Simulation summary

With r2SCAN meta-GGA, we obtain for a (101) slab of calcium manganese antimonide CaMnSb2 (space group P4/nmm, #129) (11.9 Å film) (remark: not the ground state) an electronic density of states near the Fermi level (within about 0.2 eV) of 0.495 states/eV per atom, a spin polarization near EF of 15.26 % and a largest single-site spin moment (m_max) of 3.686 μ_B. With DFT (PBEsol), we obtain for a (001) slab of tantalum titanium carbide TaTi4C5 (space group I4/m, #87) (8.7 Å film) an electronic density of states near the Fermi level (within about 0.2 eV) of 0.249 states/eV per atom. Calculations on a (0001) slab of Rh2In3 intermetallic (space group P-3m1, #164) (10.9 Å film) with DFT (PBEsol) yield an electronic density of states near the Fermi level (within about 0.2 eV) of 0.547 states/eV per atom. Calculations on a (100) slab of lanthanum scandium phosphide LaScP (space group I4/mmm, #139) (8.3 Å film) with DFT (PBEsol) yield an electronic density of states near the Fermi level (within about 0.2 eV) of 1.278 states/eV per atom. With r2SCAN meta-GGA, we obtain for a (010) surface slab of MnFe3Co intermetallic (about 8 Å thick (on the ordered crystal's own axes)) an electronic density of states near the Fermi level (within about 0.2 eV) of 0.678 states/eV per atom, a spin polarization near EF of -57.31 % and a largest single-site spin moment (m_max) of 3.752 μ_B. With HISS, we obtain for a (100) slab of Ag2AsSbSr (space group P4/nmm, #129) (9.2 Å film) an electronic density of states near the Fermi level (within about 0.2 eV) of 0.457 states/eV per atom. With HISS, we obtain for PuBi intermetallic (space group Fm-3m, #225) (remark: not the ground state) an electronic density of states near the Fermi level (within about 0.2 eV) of 1.149 states/eV per atom, a spin polarization near EF of 77.54 % and a largest single-site spin moment (m_max) of 5.189 μ_B. As measured, it has an ordered moment of 0.5 μB (for Pu). With HSE12s+SOC, we obtain for a (001) surface slab of As2GeNi5 (about 11 Å thick (on the ordered crystal's own axes)) an electronic density of states near the Fermi level (within about 0.2 eV) of 0.371 states/eV per atom. With BLYP, we obtain for SrCaAuAl intermetallic (space group Amm2, #38) an electronic density of states near the Fermi level (within about 0.2 eV) of 0.844 states/eV per atom and a mean magnitude of the group velocity on the Fermi surface of 3.905 10⁵ m/s. With DFT (PBEsol), we obtain for a (100) slab of Ca3Mg2Al7 intermetallic (space group C2/m, #12) (4.6 Å film) (remark: doubtful) an electronic density of states near the Fermi level (within about 0.2 eV) of 0.554 states/eV per atom. With DFT (PBEsol), we obtain for the (110) surface of Ni2CuSb (space group Fm-3m) (6.3 Å film) an electronic density of states near the Fermi level (within about 0.2 eV) of 0.609 states/eV per atom. With r2SCAN meta-GGA, we obtain for the (110) surface of HfNb2CN2 (space group I4mm) (6.7 Å film) an electronic density of states near the Fermi level (within about 0.2 eV) of 0.343 states/eV per atom. With r2SCAN+SOC, we obtain for a (11-20) slab of ordered ScTe0.5Se0.5 (space group P-6m2, #187) (5.8 Å film) an electronic density of states near the Fermi level (within about 0.2 eV) of 0.682 states/eV per atom. Calculations on a (010) slab of Sr2Ga2Al intermetallic (space group C2/m, #12) (6.9 Å film) with r2SCAN meta-GGA yield an electronic density of states near the Fermi level (within about 0.2 eV) of 0.511 states/eV per atom. Calculations on the (010) surface of Y5ZrSb6 (space group C2/m) (6.4 Å film) with r2SCAN+SOC yield an electronic density of states near the Fermi level (within about 0.2 eV) of 0.585 states/eV per atom. With DFT (PBEsol), we obtain for a (010) slab of SrZnSn2 intermetallic (space group P21/m, #11) (13.5 Å film) an electronic density of states near the Fermi level (within about 0.2 eV) of 0.346 states/eV per atom. Calculations on the (10-10) surface of AuBi2Sb (space group R-3m) (6.2 Å film) with HSE06 hybrid DFT yield an electronic density of states near the Fermi level (within about 0.2 eV) of 0.257 states/eV per atom. Calculations on the aluminum silicide Al4Si (space group I4/m, #87) with TM yield an electronic density of states near the Fermi level (within about 0.2 eV) of 0.397 states/eV per atom. With DFT (PBEsol), we obtain for a (110) slab of Y2RuNi intermetallic (space group Fm-3m, #225) (7.1 Å film) (remark: doubtful) an electronic density of states near the Fermi level (within about 0.2 eV) of 0.680 states/eV per atom. Calculations on MoAl4 intermetallic (space group I4/m, #87) with DFT-LDA yield an electronic density of states near the Fermi level (within about 0.2 eV) of 0.522 states/eV per atom. With r2SCAN meta-GGA, we obtain for the (010) surface of Ag2CuAl2 (space group Imm2) (7.5 Å film) an electronic density of states near the Fermi level (within about 0.2 eV) of 0.409 states/eV per atom. Calculations on TiCrIrZn intermetallic (space group F-43m, #216) with r2SCAN meta-GGA yield an electronic density of states near the Fermi level (within about 0.2 eV) of 0.080 states/eV per atom, a spin polarization near EF of 65.50 %, an arithmetic mean of the Voigt and Reuss shear moduli of 95.10 GPa, a VRH-averaged elastic modulus E of 243.5 GPa, an elastic tensor component C11 of 260.8 GPa and an elastic tensor component C12 of 146.8 GPa. Calculations on a (110) slab of SrAg2Al2 intermetallic (space group P4/nmm, #129) (8.8 Å film) with DFT (PBEsol) yield an electronic density of states near the Fermi level (within about 0.2 eV) of 0.593 states/eV per atom. Calculations on Ru4Rh5 intermetallic (space group I4/mmm, #139) with DFT-LDA yield an electronic density of states near the Fermi level (within about 0.2 eV) of 0.952 states/eV per atom.